crystal	space group	system	experiment	theory	calculated band gap [eV]
ordered In$_{0.125}$Ga$_{0.125}$Al$_{0.75}$As	P1	-	-	HSE06 hybrid DFT	2.1
ordered Sn$_{0.4}$Si$_{0.6}$C	P3m1	-	-	HSE03	1.3
thortveitite-type V$_{2}$Cd$_{2}$O$_{7}$	-	-	-	HSE06 hybrid DFT	3.9
Sc2Ge2S5	P-3m1	sheet, 2 layers	-	rev-vdW-DF2	1.0
Si2C	C2221	(010) surface, 11.0 Å film	-	DFT (PBE)	0.0
ordered PbSn$_{0.5}$Ge$_{0.5}$S$_{2}$	Pm	-	-	HSE06@PBE	1.2
alpha-quartz SiO$_{2}$	-	(0001) surface, 5.5 Å thick layer	bulk SiO2 (quartz, P3121): band gap = 9.0 eV (approximate)	DFT (PBEsol)	3.4
ordered Cd$_{0.25}$Mg$_{0.75}$Te	Pm	-	Cd0.25Mg0.75Te (alloy, F-43m): band gap = 2.8 eV (film)	HSE06 hybrid DFT	2.7
ordered SnS$_{1.5}$Te$_{0.5}$	Imm2	-	-	revPBE+D3(BJ)	0.0
ordered In$_{0.5}$GaAl$_{0.5}$O$_{3}$	R3	-	-	DFT (PBEsol)	2.6
InGaSe2	P-3m1	sheet, 2 layers	-	r2SCAN+D3(BJ)	1.5
Ta2Ti2P3N	I4/mmm	-	-	DFT (PBE)	0.0
HfZrO4	Pmmn	-	-	DFT-LDA	4.1
barium gallium nitride Ba$_{3}$GaN$_{3}$	-	(0001) thin film, ≈8-Å-thick layer with the outermost Ga substituted by Sc, indices in the ordered crystal's lattice basis	-	HSE06 hybrid DFT	1.1
ordered Sc$_{0.5}$In$_{0.25}$Al$_{0.25}$N	Pmm2	-	-	rev-vdW-DF2	1.2
Ge$_{3}$Si$_{2}$C	Cm	(010) surface, 7.2 Å thick layer	-	DFT (PBE)	0.2
beta-GaSe	P6$_{3}$/mmc	ultrathin sheet, number of layers: 3	GaSe (P63/mmc): band gap = 3.5 eV (film, doped, 1 layer, 77 K, scanning tunnelling spectroscopy)	PBEsol+D3(BJ)	1.4
rubidium aluminum oxide RbAlO$_{2}$	Fd$\bar{3}$m	-	-	HSEsol	5.0
galena (PbS)	Fm-3m	(001) surface, 12.1 Å film	bulk PbS (Fm-3m): band gap = 0.41 eV (powder, diffuse reflectance)	r2SCAN+rVV10	1.7
InSbSe3	C2/m	sheet, 1 layer	bulk InSbSe3 (α, orthorhombic): band gap = 1.1 eV	r2SCAN+D3(BJ)	0.0
ordered Sc$_{0.5}$In$_{0.5}$N	R$\bar{3}$m	(11$\bar{2}$0) surface, 6.6 Å thick layer	-	DFT (PBE)	0.3
ordered Sn$_{0.5}$Ge$_{0.5}$	R$\bar{3}$m	(0001) surface, 21.2 Å slab, dangling bonds saturated with H	-	PW91	0.0
ordered InSe$_{0.5}$S$_{0.5}$	Cm	ultrathin sheet, number of layers: 2	-	PBE+D3(BJ)	1.2
zinc-blende SiGe	F-43m	(110) surface, 5.9 Å film, hydrogen-capped	Si0.5Ge0.5 (alloy, amorphous): optical gap = 1.45 eV (film, hydrogenated a-Si,Ge:H, about 50 at.% Ge, glow discharge, Tauc plot)	HSE06@PBE	2.2